| compound | symmetry | method | remark | result | lab value |
|---|---|---|---|---|---|
| zinc-blende SiGe | F-43m | GFN1-xTB (tight binding) | - | calculated Vickers hardness (empirical relation) 5.918 GPa; longitudinal sound velocity v_l (polycrystalline) 5.967 km/s; polycrystalline shear wave velocity 3.294 km/s; Debye temperature from elastic wave velocities 383.4 K | - |
| zinc-blende GaSb | - | PBE+D3(BJ) | - | calculated Vickers hardness (empirical relation) 4.479 GPa; longitudinal sound velocity v_l (polycrystalline) 4.024 km/s; polycrystalline shear wave velocity 2.320 km/s; Debye temperature from elastic wave velocities 250.1 K | Knoop hardness = 4.48 GPa (sphalerite, varies by 0.27 GPa with indenter orientation), longitudinal speed of sound = 4.26 km/s (298 K), transverse speed of sound = 2.52 km/s, Debye temperature = 266 K (zincblende, 300 K) |
| BN | F-43m | MACE-MPA-0 (machine-learned potential) | - | calculated Vickers hardness (empirical relation) 46.36 GPa; longitudinal sound velocity v_l (polycrystalline) 14.88 km/s; polycrystalline shear wave velocity 9.459 km/s; Debye temperature from elastic wave velocities 1704 K | Knoop hardness = 47 GPa (cubic, HK0.1 load), longitudinal speed of sound = 16420 m/s (zincblende, orientational average, from measured elastic moduli), transverse speed of sound = 11200 m/s, or 11.2 km/s (zinc blende, orientational average, inelastic X-ray scattering), Debye temperature = 1700 K (zincblende, derived from infrared spectrum, infrared spectroscopy) |
| zinc-blende GaP | - | SevenNet-0 (machine-learned potential) | - | calculated Vickers hardness (empirical relation) 4.149 GPa; longitudinal sound velocity v_l (polycrystalline) 5.188 km/s; polycrystalline shear wave velocity 2.620 km/s; Debye temperature from elastic wave velocities 317.5 K | Vickers hardness = 940 kgf/mm² (sphalerite, 50 g load, square pyramid), longitudinal speed of sound = 6.32 km/s (298 K), transverse speed of sound = 3.75 km/s, Debye temperature = 444 K (from the low-temperature elastic constants, on a single crystal) |
| zinc-blende InSb | F-43m | DFT-PBE | - | calculated Vickers hardness (empirical relation) 3.054 GPa; longitudinal sound velocity v_l (polycrystalline) 3.493 km/s; polycrystalline shear wave velocity 1.951 km/s; Debye temperature from elastic wave velocities 194.1 K | microindentation hardness = 225 kgf/mm², longitudinal speed of sound = 3.4 km/s, transverse speed of sound = 1.91 km/s (293 K), Debye temperature = 202 K |
| zinc-blende GeC | F-43m | DFT-r2SCAN | - | calculated Vickers hardness (empirical relation) 24.08 GPa; polycrystalline shear wave velocity 5.205 km/s; Debye temperature from elastic wave velocities 746.0 K | - |
| Al4PN3 | P-43m | MACE-MPA-0 (machine-learned potential) | - | calculated Vickers hardness (empirical relation) 10.71 GPa; longitudinal sound velocity v_l (polycrystalline) 9.104 km/s; polycrystalline shear wave velocity 4.876 km/s; Debye temperature from elastic wave velocities 696.9 K | - |
| cubic ordered Sn0.625Ge0.375 | P-43m, No. 215 | DFT-PBEsol | - | calculated Vickers hardness (empirical relation) 4.124 GPa; longitudinal sound velocity v_l (polycrystalline) 3.911 km/s; polycrystalline shear wave velocity 2.212 km/s; Debye temperature from elastic wave velocities 235.2 K | - |
| zinc-blende Sn0.5Ge0.5 | - | DFT-PBEsol | - | calculated Vickers hardness (empirical relation) 4.636 GPa; longitudinal sound velocity v_l (polycrystalline) 4.109 km/s; polycrystalline shear wave velocity 2.347 km/s; Debye temperature from elastic wave velocities 254.2 K | - |
| diamond-cubic Ge | - | PET-OMat-S (machine-learned potential) | - | calculated Vickers hardness (empirical relation) 6.301 GPa; longitudinal sound velocity v_l (polycrystalline) 4.703 km/s; polycrystalline shear wave velocity 2.881 km/s; Debye temperature from elastic wave velocities 328.3 K | Knoop hardness = 780 kgf/mm² (diamond, 300 K), longitudinal speed of sound = 5400 m/s (low frequency), transverse speed of sound = 3.207 km/s (cubic, 0 K), Debye temperature = 366 K (calorimetric, low-temperature limit) |
| cubic Ga4As3N | P-43m, No. 215 | DFT-PBEsol | - | calculated Vickers hardness (empirical relation) 6.503 GPa; longitudinal sound velocity v_l (polycrystalline) 5.051 km/s; polycrystalline shear wave velocity 2.786 km/s; Debye temperature from elastic wave velocities 344.2 K | - |
| diamond cubic Sn | - | PET-OMAD-S (machine-learned potential) | - | calculated Vickers hardness (empirical relation) 2.787 GPa; longitudinal sound velocity v_l (polycrystalline) 3.425 km/s; polycrystalline shear wave velocity 1.805 km/s; Debye temperature from elastic wave velocities 184.0 K | Debye temperature = 210 K (gray, calorimetric, low-temperature limit); Sn (I41/amd): longitudinal speed of sound = 3400 m/s, or 3.4 km/s (298 K, approximate typical value), transverse speed of sound = 1.67 km/s (293 K, isotropic solid); Sn (bct, I41/amd): Vickers hardness = 5 kgf/mm² (annealed) |
| Sn3N4 | I-43d | PET-OMat-S (machine-learned potential) | - | calculated Vickers hardness (empirical relation) 6.614 GPa | Sn3N4 (Fd-3m): nanoindentation hardness = 13 GPa (polycrystal, load 0.003 N, nanoindentation) |
| zinc-blende InP | F-43m | GFN1-xTB (tight binding) | - | calculated Vickers hardness (empirical relation) 3.923 GPa; longitudinal sound velocity v_l (polycrystalline) 4.753 km/s; polycrystalline shear wave velocity 2.392 km/s; Debye temperature from elastic wave velocities 267.3 K | Knoop hardness = 535 kgf/mm², or 5.25 GPa (cubic, 298 K), longitudinal speed of sound = 5.13 km/s, transverse speed of sound = 3.08 km/s, Debye temperature = 321 K |
| diamond cubic Si | Fd-3m | PET-OMAD-S (machine-learned potential) | - | calculated Vickers hardness (empirical relation) 7.661 GPa; longitudinal sound velocity v_l (polycrystalline) 8.176 km/s; polycrystalline shear wave velocity 4.671 km/s; Debye temperature from elastic wave velocities 568.8 K | Vickers hardness = 11.7 GPa (175 g load), longitudinal speed of sound = 8433 m/s (diamond structure), transverse speed of sound = 5.41 km/s, Debye temperature = 625 K (diamond type) |
| In4SbAs3 | P-43m | DFT-PBE | - | calculated Vickers hardness (empirical relation) 3.437 GPa; longitudinal sound velocity v_l (polycrystalline) 3.815 km/s; polycrystalline shear wave velocity 2.078 km/s; Debye temperature from elastic wave velocities 218.0 K | - |
| cubic InB3P4 | P-43m, No. 215 | DFT (LDA) | doubtful | calculated Vickers hardness (empirical relation) 11.89 GPa; longitudinal sound velocity v_l (polycrystalline) 7.734 km/s; polycrystalline shear wave velocity 4.482 km/s; Debye temperature from elastic wave velocities 609.3 K | - |
| cubic AlSb (aluminum antimonide) | F-43m, No. 216 | PET-MAD-S 1.6 (machine-learned potential) | - | calculated Vickers hardness (empirical relation) 3.987 GPa; longitudinal sound velocity v_l (polycrystalline) 4.543 km/s; polycrystalline shear wave velocity 2.514 km/s; Debye temperature from elastic wave velocities 269.7 K | Knoop hardness = 413 kgf/mm² (zincblende, 300 K), longitudinal speed of sound = 4.85 km/s (298 K), transverse speed of sound = 2.84 km/s, Debye temperature = 292 K (referred to 0 K) |
| zinc-blende GaAs | F-43m | PET-OMat-S+D3(BJ) (machine-learned potential) | - | calculated Vickers hardness (empirical relation) 5.926 GPa; longitudinal sound velocity v_l (polycrystalline) 4.765 km/s; polycrystalline shear wave velocity 2.740 km/s; Debye temperature from elastic wave velocities 318.7 K | Knoop hardness = 750 kgf/mm² (50 g load), longitudinal speed of sound = 5.24 km/s, transverse speed of sound = 3.35 km/s (300 K), Debye temperature = 360 K (effective value at 300 K) |
| cubic Ge5C3 | P-43m, No. 215 | DFT (LDA) | - | calculated Vickers hardness (empirical relation) 14.94 GPa; longitudinal sound velocity v_l (polycrystalline) 6.873 km/s; polycrystalline shear wave velocity 4.127 km/s; Debye temperature from elastic wave velocities 560.5 K | - |
| Ga4PN3 | P-43m | GFN1-xTB (tight binding) | - | calculated Vickers hardness (empirical relation) 6.732 GPa; longitudinal sound velocity v_l (polycrystalline) 5.489 km/s; polycrystalline shear wave velocity 3.049 km/s; Debye temperature from elastic wave velocities 407.9 K | - |
| zinc-blende AlP | F-43m, No. 216 | GFN1-xTB (tight binding) | - | calculated Vickers hardness (empirical relation) 5.737 GPa; longitudinal sound velocity v_l (polycrystalline) 7.372 km/s; polycrystalline shear wave velocity 4.122 km/s; Debye temperature from elastic wave velocities 491.1 K | microindentation hardness = 5.5 GPa, Debye temperature = 687 K (300 K) |
| cubic InAs (indium arsenide) | Pa-3, No. 205 | PET-OMAD-S (machine-learned potential) | - | calculated Vickers hardness (empirical relation) 3.829 GPa; longitudinal sound velocity v_l (polycrystalline) 3.749 km/s; polycrystalline shear wave velocity 2.032 km/s; Debye temperature from elastic wave velocities 228.9 K | InAs (F-43m): Knoop hardness = 4.22 GPa, longitudinal speed of sound = 4.2 km/s, transverse speed of sound = 2.35 km/s; InAs (cubic, F-43m): Debye temperature = 248 K (300 K) |
| Al4PAs3 | P-43m | PET-OMat-S (machine-learned potential) | - | calculated Vickers hardness (empirical relation) 6.235 GPa; longitudinal sound velocity v_l (polycrystalline) 6.169 km/s; polycrystalline shear wave velocity 3.535 km/s; Debye temperature from elastic wave velocities 412.0 K | - |
| cubic ordered In0.75Ga0.25P | P-43m, No. 215 | PET-OMat-S (machine-learned potential) | - | calculated Vickers hardness (empirical relation) 5.033 GPa; longitudinal sound velocity v_l (polycrystalline) 4.887 km/s; polycrystalline shear wave velocity 2.729 km/s; Debye temperature from elastic wave velocities 309.5 K | - |
| cubic InB3Sb4 | P-43m, No. 215 | PET-MAD-S 1.6 (machine-learned potential) | - | calculated Vickers hardness (empirical relation) 6.768 GPa; longitudinal sound velocity v_l (polycrystalline) 4.798 km/s; polycrystalline shear wave velocity 2.731 km/s; Debye temperature from elastic wave velocities 323.0 K | - |
| In4As3P | P-43m | DFT (LDA) | doubtful | calculated Vickers hardness (empirical relation) 3.617 GPa; longitudinal sound velocity v_l (polycrystalline) 4.141 km/s; polycrystalline shear wave velocity 2.088 km/s; Debye temperature from elastic wave velocities 232.3 K | - |
| cubic ordered In0.75Ga0.25Sb | P-43m, No. 215 | DFT-PBEsol | doubtful | calculated Vickers hardness (empirical relation) 2.878 GPa; longitudinal sound velocity v_l (polycrystalline) 3.525 km/s; polycrystalline shear wave velocity 1.833 km/s; Debye temperature from elastic wave velocities 190.4 K | - |
| cubic ordered InSb0.25P0.75 | P-43m, No. 215 | PBE+D3(BJ) | - | calculated Vickers hardness (empirical relation) 4.005 GPa; longitudinal sound velocity v_l (polycrystalline) 4.291 km/s; polycrystalline shear wave velocity 2.303 km/s; Debye temperature from elastic wave velocities 252.2 K | - |
| trigonal Ga2AlP2Sb | P3m1, No. 156 | DFT-PBE | doubtful | calculated Vickers hardness (empirical relation) 5.470 GPa | - |
| cubic B4P3N | P-43m, No. 215 | GFN1-xTB (tight binding) | - | calculated Vickers hardness (empirical relation) 24.13 GPa; longitudinal sound velocity v_l (polycrystalline) 11.64 km/s; polycrystalline shear wave velocity 7.281 km/s; Debye temperature from elastic wave velocities 1096 K | - |
| cubic ordered Sn0.375Ge0.625 | P-43m, No. 215 | DFT-PBEsol | - | calculated Vickers hardness (empirical relation) 5.087 GPa; longitudinal sound velocity v_l (polycrystalline) 4.282 km/s; polycrystalline shear wave velocity 2.473 km/s; Debye temperature from elastic wave velocities 272.1 K | - |